DFT results

LiS8 (Cm), at 3 GPa | DFT-r2SCAN | D(E) averaged from about 0.2 eV below to about 0.2 eV above EF 0.191 states/eV per atom
Al3As2GaP2 (Amm2), -0.8% biaxial strain in the (010) plane | GFN1-xTB (tight binding) | strain energy Es 1.153 meV per atom | mean biaxial stress (tension positive) -1.071 GPa
BiO3Ru (Pm-3m) | revTPSS | D(E) averaged from about 0.2 eV below to about 0.2 eV above EF 0.651 states/eV per atom | spin polarization near the Fermi level -55.77 % | maximum spin magnetic moment on a single atom 0.766 μ_B
Li4CuBr5 (R3m), -1% uniaxial strain along [11-20] | DFT-r2SCAN | V/N 24.2 Å³/atom
Hg4Mg3Se2Te5 (R3m) | DFT-PBEsol | heat of formation -0.48 eV/atom
TiAl6 (C2/m) | DFT-HSE06 | V/N 16.4 Å³/atom
BaSi2 (barium disilicide) (P4_332) | SevenNet-0 (machine-learned potential) | V/N 25.8 Å³/atom; vs measured: BaSi2 (P-3m1): volume = 25.20 Å³/atom (diffraction)
Ge2SeTe, 2D sheet, +3% uniaxial strain along a shortest lattice vector, other dimensions held | HSE12s | computed bandgap 1.00 eV
Cu2CdSiSe4 (Ama2), on the lattice of Cu2CdSiS4 | DFT-PBEsol | D(E) averaged from about 0.4 eV below to about 0.4 eV above EF 0.226 states/eV per atom
Fe6PdPt (P-6m2) | EAM (force field) | softest optical mode frequency at q = 0 (negative if unstable) 75.09 cm^-1
MgK2SiSe4 (I-42m) | DFT-r2SCAN | average electron effective mass 0.30 m_0
CClLaN2 (P2_1/m), -3.6% biaxial strain in the (001) plane | revTPSS | V/N 15.3 Å³/atom; vs measured: unstrained CClLaN2 (P21/m): volume = 15.92 Å³/atom (diffraction)
Bi3SbSeTe5 (R3m) | B1WC | computed bandgap 0.91 eV
Br6IrZn (P3) | DFT-r2SCAN | V/N 27.0 Å³/atom
ZrAl6 (Fm-3m) | OFR2 | heat of formation -0.21 eV/atom
Ga3Hf5 (P4/mmm) | PET-OMat-S (machine-learned potential) (remark: doubtful: it relaxed to a cell whose proportions differ from the given one's by over 8%) | elastic stiffness coefficient c44 67.62 GPa | Hill-averaged Poisson ratio 0.385 | longitudinal acoustic velocity (polycrystalline average) 3.561 km/s | vt (polycrystal) 1.542 km/s | Debye temperature (elastic) 192.2 K